Computed values

| compound | space group | system | method | remark | result | experiment |
|---|---|---|---|---|---|---|
| SrMg₃S₄ | P4/mmm | - | mBEEF | - | calculated smallest direct gap 3.147 eV | - |
| elpasolite cesium silver indium chloride | - | - | PBEsol | - | volume 28.0 Å³/atom | volume = 28.68 Å³/atom (213 K, diffraction) |
| VAs2 | P6422 | - | PBEsol | - | density 7.410 g/cm³; mean distance to the nearest neighbour 2.709 Å; lattice constant a 4.707 Å; lattice constant c 7.034 Å; mean distance from the V site to its 10 nearest neighbours 2.714 Å | - |
| LaNiGe₂Si | I4mm | - | MACE-MPA-0 (machine-learned potential) | - | bulk modulus 97 GPa | - |
| CsCa4As3 | P4/mmm | - | evGW0@r²SCAN | - | calculated band gap 1.61 eV | - |
| TlGaSSe | R3m | - | MACE-MPA-0+D3(BJ) (machine-learned potential) | - | shear modulus (Hill average) 17.97 GPa; Young's modulus (Hill average) 45.75 GPa; elastic constant C11 69.85 GPa; elastic constant C12 24.76 GPa; elastic constant C13 14.97 GPa; elastic constant C33 56.85 GPa | - |
| Ru3RhSn8 | P422 | - | TM | - | formation energy -0.39 eV/atom | - |
| Rh₈CoNi | P2/m | - | HSE06 | doubtful: the cells may be in different spin or electronic states, so their differences needn't come from the stated change | net magnetic moment 0.49 μB/atom | - |
| AsPO4 | Cmcm | - | MACE-MPA-0 (machine-learned potential) | doubtful: it relaxed to a cell whose proportions differ from the given one's by over 8%; without LO-TO splitting | highest zone-center phonon frequency 1014 cm-1 | - |
| MgNbCuNi | F-43m | - | SevenNet-l3i5 (machine-learned potential) | without LO-TO splitting | highest zone-center phonon frequency 309 cm-1 | - |
| Li₃Rh₆SiGe₂ | Immm | - | r²SCAN | - | formation energy -0.74 eV/atom | - |
| Sc3BSn | Pm-3m | - | PBEsol | - | longitudinal speed of sound in a polycrystal 6.432 km/s; transverse speed of sound in a polycrystal 4.029 km/s; elastic Debye temperature 490.6 K | - |
| Sc2PdAg | Fm-3m | - | N12-SX | - | density of states within about 0.2 eV of the Fermi level 0.537 states/eV per atom; mean Fermi velocity 7.320 10⁵ m/s | - |
| Be₂CuGaSe₄ | I-42m | - | HSE06 | - | volume 19.5 Å³/atom | - |
| AlBiO₃ | C2/m | - | LDA | - | calculated smallest direct gap 3.014 eV | - |
| Ba₂LaNbO₆ | R-3 | - | PBEsol | without LO-TO splitting | highest zone-center phonon frequency 754 cm-1 | - |
| NaBiOTe | P4/nmm | - | r²SCAN | - | density 6.911 g/cm³; mean distance to the nearest neighbour 2.691 Å; lattice constant a 4.197 Å; lattice constant c 10.25 Å; mean distance from the Na site to its 8 nearest neighbours 2.993 Å | - |
| Cu2ZnI4 | P-42m | - | HSE06 | - | hole mass (harmonic mean over directions) 0.570 m_e | - |
| Hg2Zn2S3Se | R3m | - | PET-OMAD-S (machine-learned potential) | - | lowest optical phonon at the zone centre (negative if imaginary) 21.36 cm⁻¹; mean lattice thermal conductivity at 300 K 1.269 W/(m K); lattice thermal conductivity across the c axis at 300 K 1.645 W/(m K); lattice thermal conductivity along the c axis at 300 K 0.518 W/(m K); mean lattice thermal conductivity at 300 K with a single isotope of each element 1.290 W/(m K) | - |
| Heusler TiCo₂Al | Fm-3m | +3.6% (001) biaxial strain | BLYP | - | volume 13.3 Å³/atom | - |
| Zr5TaIr2 | P-4m2 | on the lattice of Ti5TaIr2 | LAK | - | density of states within about 0.2 eV of the Fermi level 0.843 states/eV per atom | - |
| MnPt₅ | Cmmm | +1% (010) biaxial strain | r²SCAN | - | net magnetic moment 0.87 μB/atom | - |
| velikite (Cu₂HgSnS₄) | - | +1% [110] uniaxial strain | r²SCAN | - | lattice constant a 5.617 Å; lattice constant c 10.85 Å; density 5.574 g/cm³; mean distance to the nearest neighbour 2.360 Å; shortest distance from Cu to its first shell of neighbours 2.309 Å; longest distance from Cu to its first shell of neighbours 2.313 Å | unstrained Cu2HgSnS4 (tetragonal, I-42m): a = 5.575 Å, density = 5.66 g/cm³ (from X-ray cell) |
| CdMg₆S₇ | R3m | - | PBEsol | - | hole mass (harmonic mean over directions) 0.617 m_e; shear modulus (Hill average) 18.02 GPa; Young's modulus (Hill average) 49.00 GPa; elastic constant C11 88.75 GPa; elastic constant C12 45.92 GPa | - |